trigonal InBP2 (P3m1, no. 156) was studied in DFT (r2SCAN), where its volume equals 18.1 Å^3/atom. monoclinic HfPtTe4 (C2/m, no. 12) was studied in DFT (LDA), where its volume equals 26.9 Å^3/atom. Within DFT (PBE), MnP-type PtGe (Pnma) is found to have a volume of 16.9 Å^3/atom. Experiment gives it a volume of 16.08 Å³/atom (diffraction). Within PET-OMat-S (machine-learned potential), orthorhombic ordered Ta0.5Nb0.5N (Imm2, no. 44) is found to have a volume of 11.0 Å^3/atom. Within DFT (PBEsol), tetragonal ordered Sr0.5Ca0.5TiO3 (I-42m, no. 121) is found to have a volume of 11.5 Å^3/atom. Within EAM (force field), monoclinic Fe6CoPtPd2Ni2 (Cm, no. 8) is found to have a volume of 12.2 Å^3/atom. Within PBE+D3(BJ), monoclinic ordered WSe1.5S0.5 (Cm, no. 8) is found to have a volume of 19.2 Å^3/atom. Within PET-OMAD-S (machine-learned potential), ScTaAl2Si2 (C2) is found to have a volume of 16.0 Å^3/atom. rhombohedral tungsten(IV) sulfide was studied in PBE+D3(BJ), where its volume equals 17.4 Å^3/atom. Experiment gives it a volume of 17.74 Å³/atom (diffraction). L12 NbZn3 was studied in PET-OMat-S (machine-learned potential), where its volume equals 15.3 Å^3/atom. In experiments on NbZn3 (Pm-3m), the volume is 15.22 Å³/atom (diffraction). Within PET-MAD-S 1.6 (machine-learned potential), D019 Mg3Sn is found to have a volume of 22.3 Å^3/atom. trigonal GeSSe (P3m1, no. 156) was studied in r²SCAN+D3(BJ), where its volume equals 21.1 Å^3/atom. monoclinic ordered W0.5Mo0.5O2 (Cm, no. 8) was studied in PET-OMat-S+D3(BJ) (machine-learned potential), where its volume equals 11.6 Å^3/atom. Within r²SCAN+D3(BJ), orthorhombic TaVS5 (Pmm2, no. 25) is found to have a volume of 24.3 Å^3/atom. rhombohedral YBiTe3 (R3m, no. 160) was studied in SevenNet-0+D3(BJ) (machine-learned potential), where its volume equals 33.3 Å^3/atom. tetragonal ordered Hf0.5Zr0.5N (P4/mmm, no. 123) was studied in revPBE, where its volume equals 12.0 Å^3/atom. monoclinic BaZnOSe (Pm, no. 6) was studied in DFT (r2SCAN), where its volume equals 22.6 Å^3/atom. Within Stillinger-Weber (force field), HgZn2SeTe2 (Imm2) is found to have a volume of 28.1 Å^3/atom. Within DFT (PBEsol), monoclinic HfSn3O8 (P2/m, no. 10) is found to have a volume of 12.3 Å^3/atom. Within PET-OMAD-S (machine-learned potential), orthorhombic CoWP (Pnma, no. 62) is found to have a volume of 11.9 Å^3/atom. Within MACE-MPA-0 (machine-learned potential), monoclinic TiWAl6 (C2/m, no. 12) is found to have a volume of 14.9 Å^3/atom. NaInSe2 (R-3m) was studied in DFT (PBEsol), where its volume equals 23.8 Å^3/atom. Experimentally, it has a volume of 23.79 Å³/atom (diffraction). trigonal Ta2Nb3VN6 (P3, no. 143) was studied in DFT (PBEsol), where its volume equals 10.9 Å^3/atom. tetragonal ordered Ta0.5Nb0.5Te4 (P422, no. 89) was studied in DFT (PBE), where its volume equals 30.4 Å^3/atom.